{"compound": "NaCl-type SnTe", "expt.": "volume 31.45 Å³/atom (diffraction)", "method": "r²SCAN", "volume per atom [Å^3/atom]": 32.4}
{"compound": "rock-salt YAs", "space_group": "Fm-3m, cubic", "system": "-0.75% [001] uniaxial strain", "expt.": "unstrained YAs (Fm-3m): volume 24.21 Å³/atom (diffraction)", "method": "CHGNet 0.3.0 (machine-learned potential)", "volume per atom [Å^3/atom]": 24.7}
{"compound": "wurtzite ZnS", "expt.": "volume 19.81 Å³/atom (diffraction)", "method": "PET-MAD-S 1.6+D3(BJ) (machine-learned potential)", "volume per atom [Å^3/atom]": 19.3}
{"compound": "Ge3Si3N8", "space_group": "P-6, hexagonal", "system": "biaxially strained by +1% in the (0001) plane", "method": "GGA-PBEsol", "volume per atom [Å^3/atom]": 11.5}
{"compound": "Li2CuTeS3I", "space_group": "Cm", "method": "PET-MAD-S 1.6 (machine-learned potential)", "volume per atom [Å^3/atom]": 23.7}
{"compound": "Pb2TeS", "space_group": "R-3m, rhombohedral", "system": "+1% [11-20] uniaxial strain", "method": "GGA-PBE", "volume per atom [Å^3/atom]": 31.5}
{"compound": "LaCu2", "space_group": "P6/mmm, hexagonal", "system": "pressure: 2 GPa", "expt.": "LaCu2 (P6/mmm) at ambient pressure: volume 20.81 Å³/atom (diffraction)", "method": "WC", "volume per atom [Å^3/atom]": 19.5}
{"compound": "MoO2Se", "space_group": "P4/mmm, tetragonal", "method": "PET-OMat-S (machine-learned potential)", "volume per atom [Å^3/atom]": 18.3}
{"compound": "anhydrite (CaSO4)", "system": "biaxially strained by -0.5% in the (100) plane", "expt.": "unstrained CaSO4 (Cmcm): volume 12.72 Å³/atom (diffraction)", "method": "GGA-PBEsol", "volume per atom [Å^3/atom]": 12.5}
{"compound": "HfZr", "space_group": "R-3m, rhombohedral", "system": "pressure: 3 GPa", "method": "GGA-PBEsol", "volume per atom [Å^3/atom]": 21.3}
{"compound": "CuSiO3", "space_group": "Pmn21", "system": "at 1.5 GPa", "expt.": "CuSiO3 (R-3) at ambient pressure: volume 15.50 Å³/atom (diffraction)", "method": "LDA", "volume per atom [Å^3/atom]": 11.0}
{"compound": "bcc Fe", "space_group": "Im-3m, cubic", "expt.": "volume 11.73 Å³/atom (diffraction)", "method": "revPBE", "volume per atom [Å^3/atom]": 11.6}
{"compound": "SrRu2SnO6", "space_group": "P4/mmm", "system": "at 8 GPa", "method": "LDA", "volume per atom [Å^3/atom]": 11.2}
{"compound": "clinosafflorite (CoAs2)", "expt.": "volume 15.42 Å³/atom (diffraction)", "method": "r²SCAN", "volume per atom [Å^3/atom]": 15.3}
{"compound": "HfZr2CN2", "space_group": "C2/m, monoclinic", "system": "biaxially strained by +1% in the (001) plane", "method": "GGA-PBEsol", "volume per atom [Å^3/atom]": 12.1}
{"compound": "rock-salt CaTe", "system": "-1% [001] uniaxial strain", "expt.": "unstrained CaTe (Fm-3m): volume 31.93 Å³/atom (diffraction)", "method": "WC", "volume per atom [Å^3/atom]": 31.0}
{"compound": "InGaN2", "space_group": "P3m1, trigonal", "method": "MS2", "volume per atom [Å^3/atom]": 13.6}
{"compound": "SiO2", "space_group": "P6522", "system": "+0.75% uniaxial strain along [0001]", "expt.": "unstrained SiO2 (P3121): volume 12.58 Å³/atom (diffraction)", "method": "PET-MAD-S 1.6 (machine-learned potential)", "volume per atom [Å^3/atom]": 18.0}
{"compound": "W3MoSSe7", "space_group": "P3m1, trigonal", "method": "GFN1-xTB (tight binding)", "volume per atom [Å^3/atom]": 18.8}
{"compound": "Sn6GeSi3", "space_group": "Cm, monoclinic", "method": "GGA-PBEsol", "volume per atom [Å^3/atom]": 28.5}
{"compound": "RbKNb2O6", "space_group": "P4/mmm, tetragonal", "system": "-0.8% [001] uniaxial strain", "method": "GGA-PBEsol", "volume per atom [Å^3/atom]": 12.8}
{"compound": "Au2AlPbO4", "space_group": "P-6m2, hexagonal", "system": "biaxially strained by +1% in the (0001) plane", "method": "PET-OMat-S (machine-learned potential)", "volume per atom [Å^3/atom]": 14.4}
{"compound": "SnGeSe2", "space_group": "P4/mmm, tetragonal", "method": "rSCAN", "volume per atom [Å^3/atom]": 24.8}
{"compound": "ZrSiO4", "space_group": "P-4m2, tetragonal", "system": "pressure: 5 GPa", "expt.": "ZrSiO4 (I41/amd) at ambient pressure: volume 10.99 Å³/atom (diffraction)", "method": "GGA-PBEsol", "volume per atom [Å^3/atom]": 9.7}
{"compound": "PtPdSi", "space_group": "Amm2, orthorhombic", "system": "biaxially strained by +0.8% in the (001) plane", "method": "GGA-PBEsol", "volume per atom [Å^3/atom]": 14.2}
{"compound": "As", "space_group": "Cmce, orthorhombic", "expt.": "volume 22.13 Å³/atom (diffraction)", "method": "optB88-vdW", "remark": "doubtful: it relaxed to a cell whose proportions differ from the given one's by over 8%", "volume per atom [Å^3/atom]": 25.2}
{"compound": "MgCd3O4", "space_group": "P3m1, trigonal", "method": "r²SCAN", "volume per atom [Å^3/atom]": 15.2}
{"compound": "Ta3Nb", "space_group": "Cmmm, orthorhombic", "method": "PET-MAD-S 1.6 (machine-learned potential)", "volume per atom [Å^3/atom]": 18.2}
{"compound": "LaRu4P12", "space_group": "Im-3", "system": "+0.5% uniaxial strain along [001]", "method": "r²SCAN+D3(BJ)-ATM", "volume per atom [Å^3/atom]": 15.4}
{"compound": "ZrTaSi4", "space_group": "F222, orthorhombic", "method": "GGA-PBEsol", "volume per atom [Å^3/atom]": 15.2}
{"compound": "CuAl", "space_group": "Pm-3m, cubic", "expt.": "CuAl (C2/m): volume 14.03 Å³/atom (diffraction)", "method": "LDA", "volume per atom [Å^3/atom]": 12.5}
{"compound": "Ag2HgGe", "space_group": "F-43m, cubic", "method": "revPBE", "volume per atom [Å^3/atom]": 20.4}